Calculated properties

GGA-PBEsol run on AgSe2Y (R-3m, No. 166) finished: elastic constant C13 = 52.38 GPa, elastic constant C33 = 79.40 GPa, elastic constant C44 = 10.72 GPa, VRH Poisson's ratio = 0.373, aggregate compressional wave velocity VP = 3.839 km/s, transverse elastic wave velocity in the polycrystal = 1.728 km/s
SCAN run on MgCdS2 (P4/mmm), at 6 GPa finished: cell volume per atom = 17.9 A^3/atom
MACE-MPA-0 (machine-learned potential) run on Cu2GeSe3 (Cm, No. 8) (remark: without LO-TO splitting) finished: top zone-centre optical mode = 241 cm-1
PET-OMat-S+D3(BJ) (machine-learned potential) run on C6HF5O (Cc, No. 9), -2% uniaxial strain along [100] finished: strain energy = 0.121 meV/atom, uniaxial stress σ (positive in tension) = -0.173 GPa
HSE06+D3 run on CH4N2O (Pnma) finished: effective mass of electrons = 1.02 m0
DSH run on Al2MgO4 spinel (Fd-3m, No. 227), +1.5% uniaxial strain along [111] (remark: doubtful: the k-mesh, or the interpolation on it, may be too coarse) finished: onset of the high-absorption region (α ≥ 10/μm) = 9.058 eV
r²SCAN+rVV10 run on PtS8Sn2Zr (P3m1, No. 156), +1% uniaxial strain along [1-100] finished: theoretical smallest direct gap = 1.465 eV
rev-vdW-DF2 run on ordered Ga0.875Al0.125Te0.125Se0.875 (P3m1, No. 156), +1% uniaxial strain along [1-100], other dimensions held finished: theoretical smallest direct gap = 0.433 eV
MGGAC run on MnSe2 (P-3m1, No. 164), spins parallel finished: maximum atom-resolved spin moment = 3.391 μ_B; vs experimental value: MnSe2 (pyrite, Pa-3): ordered moment 5 μB (for Mn)
r²SCAN run on MgTiZn (P4/nmm, No. 129), on the lattice of MgHfZn finished: electronic density of states near the Fermi level (within about 0.2 eV) = 0.679 states/eV per atom
HSE run on ordered In0.2Al0.8As0.8Sb0.2 (R3m, No. 160), -1% biaxial strain in the (0001) plane finished: (0001) out-of-plane strain = 0.520 %
TPSSh run on Mg5Se3Te3Zn (P3m1, No. 156), +0.75% biaxial strain in the (11-20) plane finished: theoretical smallest direct gap = 2.418 eV
GGA-PBEsol run on FeB4 (Pnnm) finished: cell volume per atom = 7.0 A^3/atom; vs experimental value: volume 7.28 Å³/atom (diffraction)
GGA-PBEsol run on Rb2PbSe2 (Ibam) finished: theoretical smallest direct gap = 1.528 eV
r²SCAN run on LiAgTlAlS4 (I-4) finished: cell volume per atom = 22.4 A^3/atom
PET-OMat-S (machine-learned potential) run on AgAu2BiSr4 (R-3m, No. 166) finished: bulk modulus B0 = 25 GPa
HSE06+D3 run on AlInSe3 (R3m, No. 160) finished: theoretical smallest direct gap = 2.193 eV
PET-MAD-S 1.6+D3(BJ) (machine-learned potential) run on C6H9FO4 (P212121), at 2 GPa (remark: without LO-TO splitting) finished: top zone-centre optical mode = 3376 cm-1
GGA-PBEsol run on σ-AlTa2, +1.2% biaxial strain in the (001) plane finished: cell volume per atom = 17.0 A^3/atom
r²SCAN+D3(BJ) run on C6H12N2S4 (P-1), at 2 GPa (remark: doubtful) finished: effective mass of electrons = 0.51 m0
r²SCAN run on Ba2MnSe4 (Fmmm, No. 69) (remark: not the ground state) finished: formation energy per atom = -1.55 eV per atom
r²SCAN+SOC run on Ag4InBi (F-43m) finished: formation energy per atom = 0.07 eV per atom
HSE06+D3(BJ) run on CH8N4O4Se (P-1, No. 2) finished: theoretical smallest direct gap = 6.108 eV
GGA-PBEsol run on AgAuCe2Si2 (P3m1, No. 156), -4.5% uniaxial strain along [1-100], other dimensions held finished: theoretical Eg = 0.00 eV
GGA-PBEsol run on PuRh2Si2 (I4/mmm), +1% biaxial strain in the (100) plane (remark: not the ground state) finished: electronic density of states near the Fermi level (within about 0.2 eV) = 1.618 states/eV per atom, near-EF spin polarization = 73.73 %, maximum atom-resolved spin moment = 5.019 μ_B, strain energy = 2.543 meV/atom, half-trace of the in-plane stress tensor (compression negative) = 2.582 GPa
HSE06+D3 run on P (R-3m, No. 166), +2.4% uniaxial strain along [0001] finished: theoretical smallest direct gap = 4.172 eV, strain energy = 0.333 meV/atom, uniaxial stress σ (positive in tension) = 0.178 GPa; vs experimental value: unstrained P (black phosphorus, Cmce): band gap 0.34 eV (single crystal, literature experiment)
PBEsol+SOC run on Nb3Pb2Ti3 (R32, No. 155) finished: net spin moment = 0.08 μ_B/atom
PET-OMAD-S (machine-learned potential) run on AgAl (P2_13, No. 198) finished: cell volume per atom = 16.3 A^3/atom; vs experimental value: AgAl (R-3m): volume 17.18 Å³/atom (diffraction)
DFT-LDA run on BrCoTe (P3m1, No. 156), on the lattice of RhTeBr finished: bulk modulus B0 = 20 GPa
HISS run on ordered Ta0.5Nb0.5NiSi (Pmn2_1, No. 31), at 4 GPa finished: electronic density of states near the Fermi level (within about 0.4 eV) = 0.354 states/eV per atom
HSE12s run on TaW6Co (P4/mmm) finished: cell volume per atom = 15.7 A^3/atom
GGA-PBEsol run on ordered Ge1.5Si1.5N4 (R3, No. 146), -0.75% biaxial strain in the (0001) plane (remark: without LO-TO splitting) finished: top zone-centre optical mode = 915 cm-1